crystal, space group, system, functional, result, experiment
Bi3Se2S2Cl, C2/m, -, phonons at Γ and the response to a field (r2SCAN+D4), polar phonon's effective energy 21 meV, -
Li2SnBi, P4/mmm, -, r2SCAN+rVV10, volume 22.1 Å³/atom, -
Nd4TaNb3O16, P2, -, "r2SCAN, quasi-harmonic to first order", mean linear thermal expansion at 300 K by r2SCAN 13.0 10⁻⁶/K; mean linear thermal expansion from 300 to 1000 K by r2SCAN 14.1 10⁻⁶/K; mean Grüneisen parameter at 300 K by r2SCAN 1.93; thermal pressure coefficient at 300 K by r2SCAN 4.57 MPa/K, -
NbO2Cl, Pnma, -, "r2SCAN, of the electrons alone", birefringence 0.084; refractive index 1.990, -
Fe2P-type Pt2Ge, P-62m, compare: structure, PBEsol, band gap in PBEsol 0.00 eV, -
Rb2NaSc(BO3)2, P-3m1, -, HSE06, theoretical least direct gap 5.62 eV; density 3.81 g/cm³; energy above competing phases 45 meV/atom, -
CaGeO3 wollastonite, P-1, -, r2SCAN+rVV10, formation energy -2.56 eV/atom, "formation enthalpy -1280 kJ/mol (298 K, thermochemical tables)"
2H-SiC, P63mc, -, "r2SCAN+rVV10 with independent particles and HSE06's gap, at 589 nm", "birefringence at 589 nm, if that lies below the direct gap 0.065; refractive index at 589 nm, if that lies below the direct gap 2.57", -
KLaHf2O6, Cm, -, r²SCAN, formation energy -3.53 eV/atom, -
double perovskite Ba2ZnMoO6, -, -, r²SCAN, bulk modulus 141 GPa, -
BaHg2Tl6, P-31m, -, r²SCAN, volume 30.4 Å³/atom, -
Pd5InAs, P4/mmm, -, r²SCAN, formation energy -0.53 eV/atom, -